Calculated properties

With rev-vdW-DF2, we obtain for CdCN₂ [R3̄m, #166] a formation energy per atom of 0.04 eV/atom.
With SG4, we obtain for Li₂BeSiTe₄ [P1, #1] (remark: doubtful: it includes the strain energy of another functional's geometry) a formation energy per atom of -0.31 eV/atom.
Calculations on Pd₂AgCu₂In [P6̄m2, #187] (at 12 GPa) with HSE06 hybrid DFT yield a DOS within ~0.2 eV of E_F of 0.245 states/eV per atom.
With BEEF-vdW, we obtain for CsClF [I4/mmm] a calculated E_g (direct) of 3.019 eV.
With r2SCAN meta-GGA, we obtain for Ta₃Pd₂ [I4/mmm, #139] a unit-cell edge length a of 3.289 Å, a unit-cell parameter c of 15.49 Å, a density of 14.98 g/cc, a mean NN distance of 2.746 Å, a minimum first-shell distance around Pd of 2.717 Å and a longest Pd bond length in the first coordination shell of 3.289 Å.
Experiment gives PuF3 (hexagonal, P-3c1) a formation enthalpy of -1552 kJ/mol. Calculations on PuF₃ [P6₃/mmc, #194] with SevenNet-l3i5 (machine-learned potential) yield a formation energy per atom of -3.73 eV/atom.
With DFT-LDA, we obtain for Nb2Co4Pt3 [P-3m1] (remark: doubtful; without LO-TO splitting) a highest optical phonon frequency at Γ of 248 1/cm.
With HSE06 hybrid DFT, we obtain for Ag₅Sn [R32, #155] a DOS within ~0.2 eV of E_F of 0.241 states/eV per atom.
Calculations on AgAu₃In₄O₈ [Imm2, #44] with MACE-MPA-0 (machine-learned potential) yield a bulk modulus B_0 of 105 GPa.
Calculations on HfV2CrC4 [R3m] with r2SCAN meta-GGA (remark: doubtful) yield a formation energy per atom of -0.50 eV/atom.
With r2SCAN meta-GGA, we obtain for W₃Ti₂Si₂C₇ [R3m, #160] (at 6 GPa) a volume per atom of 11.9 Å³ per atom.
Calculations on Mo2As3 [C2/m] (+0.8% biaxial strain in the (001) plane) with r2SCAN meta-GGA yield a DOS within ~0.2 eV of E_F of 0.383 states/eV per atom, a strain energy of 1.716 meV atom⁻¹ and an average in-plane stress (tensile positive) of 1.885 GPa.
Calculations on a two-dimensional (2D) nanosheet of SnSe (+1.5% biaxial strain in its plane) with DFT-LDA yield an ionization potential (IP) of 4.64 eV.
With HSE06 hybrid DFT, we obtain for Mn2N [Pnnm] (+2% biaxial strain in the (001) plane) a net spin moment of 2.19 Bohr magnetons per atom.
With rVV10, we obtain for Ti₂MnFeIr₂Al₂ [P4̄m2, #115] an orbital magnetic moment of the most magnetic element of 0.070 Bohr magnetons, a VRH Poisson's ratio of 0.282, a longitudinal acoustic velocity (polycrystalline average) of 5.948 km/s, a v_t (polycrystal) of 3.276 km/s and a Debye temperature from elastic constants of 454.1 K.
With MACE-MPA-0 (machine-learned potential), we obtain for WGa [I41/amd] a formation energy per atom of 0.32 eV/atom.
With HSE06 hybrid DFT, we obtain for KNdSe₂ [R3̄m, #166] (remark: not the ground state) a net spin moment of 0.75 Bohr magnetons per atom.
Calculations on MoNi₃Cu₄ [P4̄m2, #115] (on the lattice of CoNi3Cu4) with HSE06 hybrid DFT yield a calculated electronic band gap of 0.00 eV.
Calculations on 1T-VTe₂ [P3̄m1, #164] (-0.5% uniaxial strain along [0001]) with TM yield a net spin moment of 0.37 Bohr magnetons per atom.
With MACE-MPA-0 (machine-learned potential), we obtain for SrRhCuGe2 [I-4m2] (remark: without LO-TO splitting) a highest optical phonon frequency at Γ of 189 1/cm.
Calculations on NiSeO3 [Pnma] with B1WC (remark: not the ground state) yield a calculated electronic band gap of 3.30 eV.
When unstrained Li2BaSiO4 (P63cm) is measured, the volume is 12.55 Å³/atom (298 K, diffraction). Calculations on Li₂BaSiO₄ [I4̄2m, #121] (-1% biaxial strain in the (100) plane) with rigid-ion Morse (force field) yield a volume per atom of 12.2 Å³ per atom.
With BEEF-vdW, we obtain for UAu₂ [P6/mmm, #191] (remark: not the ground state) a calculated electronic band gap of 0.00 eV.
Calculations on CdMgS2 [I-42d] with PET-MAD-S 1.6 (machine-learned potential) yield a formation energy per atom of -1.25 eV/atom.